Simulation summary

formula  symmetry  system  measured  functional  remark  result
Sc2Zr3N4  P-3m1  -  -  r2SCAN+rVV10  -  V/N 13 Å^3/atom
Cd2Pb2As3P  C2  (31-1) surface plane  -  r2SCAN+rVV10  -  γ_surf 0.5 J/m2
pentaniobium trisilicide (Nb5Si3)  I4/mcm  dilute Ir impurity  -  r²SCAN  -  solution energy of Ir -0.97 eV; enthalpy of solution of Ir at saturation 0.58 eV; relaxation volume of the Ir solute 2.8 Å^3
La16FeO16Se3S8  Cm  -  -  r2SCANh  the magnetic order is undecided  max. atomic moment 2.68 μB; magnetization 0.05 T
Al4V2O9  P-3c1  element: V  -  PBEsol+U+V  -  average U value from linear response theory 5.77 eV; linear-response inter-site V averaged over the ligands 0.95 eV; d-orbital contribution to the valence band maximum from PBEsol+U+V 48 %
Ca5Ge2As6  Pbam  -  -  HSE06  -  theoretical bandgap 0.5 eV
TaGa  Pnma  -  -  r²SCAN  -  V/N 16 Å^3/atom
ScSn6Te8  R-3  -  -  r2SCAN+rVV10  -  net magnetic moment μ 0.0 μ_B/atom
MoSi2-type Hf2Cu  I4/mmm  -  volume = 18.64 Å³/atom (diffraction)  r2SCAN+rVV10  -  V/N 18 Å^3/atom
In2SnS  I-42d  -  -  HSE06+D3  -  net magnetic moment μ 0.0 μ_B/atom
ordered Cd0.9375Zn0.0625O  Im-3m  element: Zn  -  r2SCAN, harmonic  -  softest optical mode frequency at the Γ point (r2SCAN, negative for an unstable mode) 94 cm-1; frequency of the top phonon branch at Γ at the r2SCAN level, ignoring LO-TO splitting 448 cm-1; lowest cell-doubling phonon frequency (r2SCAN, negative if imaginary) 61 cm-1; r²SCAN minimum phonon frequency (negative if imaginary, otherwise set to 0) 0 cm-1; highest r2SCAN phonon frequency 484 cm-1; mean phonon wavenumber at the r²SCAN level 229 cm-1
SrTe3O8  P42/m  Te-site Sn  -  the study of a defect (r2SCAN, against HSE06's band edges)  -  E_f(defect) at EF = (EV + EC)/2 for the most favorable chemical potentials 1.58 eV
Ge2SiO6  C2/c  -  -  r²SCAN  -  V/N 15 Å^3/atom
Sb4SeS2  R-3m  (0001) surface  -  optB88-vdW  -  γ_surf 0.2 J/m2
YRhO3  Pnma  (011) surface plane  -  r2SCAN+rVV10  may be polar  γ_surf 2.4 J/m2
Ca2CdTe3  Pnma  -  -  r²SCAN  -  net magnetic moment μ 0.0 μ_B/atom
CaLaGa  P63/mmc  -  -  r²SCAN  -  V/N 29 Å^3/atom
Sr16Y7ScTa8O48  I4/m  -  -  r²SCAN  -  ΔEf -3.5 eV atom⁻¹
alpha-lithium boronitride  -  -  -  r²SCAN  -  net magnetic moment μ 0.0 μ_B/atom
ScCuGa5  P4/mmm  (100) surface plane  -  r²SCAN  -  γ_surf 0.8 J/m2
Nd2Ir  Pnma  (001) surface plane  -  r²SCAN  -  work function 2.6 eV
GdCuSi2  Cmcm  -  -  r²SCAN  -  max. atomic moment 7.08 μB; magnetization 0.00 T; unsigned degree of spin polarisation at EF 0.00 %; energy change from FM to the most stable non-FM ordering -20 meV per magnetic atom
diantimony triselenide (Sb2Se3)  P-31m  -  Sb2Se3 (Pnma): formation enthalpy = -127.9 kJ/mol, or -0.2651 eV/atom (powder, 298.15 K, direct-synthesis block calorimetry)  r²SCAN  -  ΔEf -0.2 eV atom⁻¹
defect chalcopyrite zinc gallium telluride  -  -  ZnGa2Te4 (alloy, I-42m): bulk modulus = 39.8 GPa (295 K, diamond-anvil X-ray diffraction to 12.1 GPa)  r²SCAN  -  bulk modulus B 34 GPa